## ordered Mg0.2Cd0.8Se (R3m)
DFT-PBEsol results
remark: doubtful: two programs disagree under PBEsol
lattice thermal conductivity along the c axis at 300 K: 4.900 W/(m K)

## 1T-stannic selenide, uniaxial strain ε = +2.25% along [1-100]
r²SCAN+D3(BJ) results
remark: doubtful
lattice thermal conductivity along the c axis at 300 K: 1.590 W/(m K)
experiment: unstrained SnSe2 (P-3m1): thermal conductivity = 0.9 W/(m K) (single crystal, along c, 300 K, laser flash)

## GaS (R-3m), -1.5% uniaxial strain along [0001]
r²SCAN+D3(BJ) results
remark: doubtful: two programs disagree under rev-vdW-DF2
lattice thermal conductivity along the c axis at 300 K: 3.707 W/(m K)
experiment: unstrained GaS (P63/mmc): thermal conductivity = 10 W/(m K) (single crystal, in the basal plane, 295 K, steady-state heat flow)

## CdGa4Sb4Te (R3m)
DFT-PBEsol results
remark: doubtful
lattice thermal conductivity along the c axis at 300 K: 4.952 W/(m K)

## In3Al2PAs4 (R3m)
DFT-PBEsol results
remark: doubtful: two programs disagree under PBEsol
lattice thermal conductivity along the c axis at 300 K: 11.20 W/(m K)

## MgBe2Zn2Te5 (R3m)
DFT-PBEsol results
remark: doubtful
lattice thermal conductivity along the c axis at 300 K: 5.527 W/(m K)

## MgCd3Te4 (P3m1)
DFT-PBEsol results
remark: doubtful
lattice thermal conductivity along the c axis at 300 K: 3.752 W/(m K)

## berndtite (stannic sulfide) (P-3m1), uniaxial strain ε = -3% along [1-100]
r²SCAN+D3(BJ) results
remark: doubtful: two programs disagree under rev-vdW-DF2
lattice thermal conductivity along the c axis at 300 K: 2.508 W/(m K)
experiment: SnS2 (P-3m1): thermal conductivity = 3.45 W/(m K) (nanostructure, 16 nm, in the basal plane, 295 K, microfabricated thermoelectric measurement platform)

## ordered Ga0.75Al0.25As (P3m1)
DFT-r2SCAN results
remark: doubtful
lattice thermal conductivity along the c axis at 300 K: 28.30 W/(m K)

## AgCd2GaS4 (I-42m)
DFT-PBEsol results
remark: doubtful: two programs disagree under PBEsol
lattice thermal conductivity along the c axis at 300 K: 3.005 W/(m K)

## CuIn4AlTe8 (P-42m)
DFT-r2SCAN results
remark: doubtful
lattice thermal conductivity along the c axis at 300 K: 2.840 W/(m K)

## In6P5As (P-4m2)
DFT-PBEsol results
remark: doubtful
lattice thermal conductivity along the c axis at 300 K: 24.82 W/(m K)

## ScGaAlN3 (P-3m1)
DFT-r2SCAN results
remark: doubtful
lattice thermal conductivity along the c axis at 300 K: 5.462 W/(m K)

## ZnS (zinc monosulfide) (P42/mnm)
DFT-r2SCAN results
remark: doubtful
lattice thermal conductivity along the c axis at 300 K: 20.58 W/(m K)
experiment: ZnS (cubic, F-43m): thermal conductivity = 27 W/(m K) (single crystal, undoped)

## GeSi2 (I41/amd)
DFT-r2SCAN results
remark: doubtful: two programs disagree under PBEsol
lattice thermal conductivity along the c axis at 300 K: 50.21 W/(m K)
mean lattice thermal conductivity at 300 K with a single isotope of each element: 83.72 W/(m K)

## CdHgS2 (P3m1), 3 + 3 superlattice
DFT-r2SCAN results
remark: doubtful
lattice thermal conductivity along the c axis at 300 K: 0.922 W/(m K)

## AlBN2 (R3m), P = 6 GPa
DFT-r2SCAN results
remark: doubtful
lattice thermal conductivity along the c axis at 300 K: 46.89 W/(m K)

## ordered Mg0.2Hg0.2Zn0.6Se (R3m)
DFT-PBEsol results
remark: doubtful
lattice thermal conductivity along the c axis at 300 K: 0.786 W/(m K)

## AlTe (aluminium monotelluride) (R-3m), relaxed from C2/m
rev-vdW-DF2 results
remark: doubtful: two programs disagree under rev-vdW-DF2
lattice thermal conductivity along the c axis at 300 K: 1.557 W/(m K)

## hexagonal LiO (P63/mmc), -1% uniaxial strain along [11-20]
DFT-r2SCAN results
remark: doubtful
lattice thermal conductivity along the c axis at 300 K: 6.236 W/(m K)

## Al3B2P5 (R3m)
PET-MAD-S 1.6 (machine-learned potential) results
remark: doubtful: the k-mesh, or the interpolation on it, may be too coarse
lattice thermal conductivity along the c axis at 300 K: 35.09 W/(m K)

## GaAlAsSb (P3m1)
DFT-PBEsol results
remark: doubtful: two programs disagree under PBEsol
lattice thermal conductivity along the c axis at 300 K: 21.08 W/(m K)

## ordered Cd0.25Zn0.75S (R3m)
DFT-PBEsol results
remark: doubtful
lattice thermal conductivity along the c axis at 300 K: 8.016 W/(m K)

## rhombohedral dibismuth tritelluride
r²SCAN+D3(BJ) results
remark: doubtful
lattice thermal conductivity along the c axis at 300 K: 0.574 W/(m K)
experiment: thermal conductivity = 1.01 W/(m K) (single crystal, along c, lattice part)